Mg2MnWO6 [R3] / r2SCAN+U / calculated smallest valence-to-conduction band separation at the same k-point: 2.50 eV
Ba$_{2}$Cd(CN)$_{6}$ [No. 164] / DFT-r2SCAN / calculated smallest valence-to-conduction band separation at the same k-point: 4.55 eV
Sr$_{2}$ScO$_{3}$Cl [No. 129] / DFT-HSE06 / calculated smallest valence-to-conduction band separation at the same k-point: 5.86 eV
KSi$_{2}$As$_{2}$ [No. 12] / DFT-r2SCAN / calculated smallest valence-to-conduction band separation at the same k-point: 1.61 eV
HfTaO3N [P21] / DFT-HSE06 / calculated smallest valence-to-conduction band separation at the same k-point: 4.17 eV / mass density: 10.83 g/cm³ / decomposition energy ΔE$_{d}$ (compound minus competing phases): 90 meV per atom; vs measured: Ta0.5Hf0.5N0.5O1.5 (alloy, P21/c): smallest direct gap 2.66 eV (diffuse reflectance)
Sc2NaI6 [P3, No. 143] / DFT-HSE06 / calculated smallest valence-to-conduction band separation at the same k-point: 1.33 eV
CN$_{2}$S$_{2}$Cl [No. 14] / r2SCAN+D4 / calculated smallest valence-to-conduction band separation at the same k-point: 1.71 eV
Ba$_{3}$Tm$_{2}$S$_{6}$ [No. 63] / DFT-HSE06 (remark: 4f levels left out) / calculated smallest valence-to-conduction band separation at the same k-point: 2.57 eV
NbBr$_{2}$Cl$_{3}$ [No. 194] / DFT-HSE06 / calculated smallest valence-to-conduction band separation at the same k-point: 3.14 eV
AlPS$_{4}$ [No. 23] / DFT-HSE06 / calculated smallest valence-to-conduction band separation at the same k-point: 3.75 eV
As$_{2}$Se$_{2}$S [No. 36] / HSE06+D3 / calculated smallest valence-to-conduction band separation at the same k-point: 2.01 eV / mass density: 4.54 g/cm³ / decomposition energy ΔE$_{d}$ (compound minus competing phases): 46 meV per atom
CrVO4-type GaPO$_{4}$ / DFT-HSE06 / calculated smallest valence-to-conduction band separation at the same k-point: 5.58 eV; vs measured: GaPO4 (P3121): band gap 7.1 eV
Be(OH)$_{2}$ [No. 217] / r2SCAN+rVV10 / calculated smallest valence-to-conduction band separation at the same k-point: 4.37 eV
CsSiTe$_{3}$ [No. 9] / DFT-HSE06 / calculated smallest valence-to-conduction band separation at the same k-point: 1.80 eV
Ra2FeRuO6 [P63mc] / r2SCAN+U / calculated smallest valence-to-conduction band separation at the same k-point: 1.66 eV
CaPb$_{2}$UO$_{6}$ [No. 14] / r2SCAN+rVV10 / calculated smallest valence-to-conduction band separation at the same k-point: 1.79 eV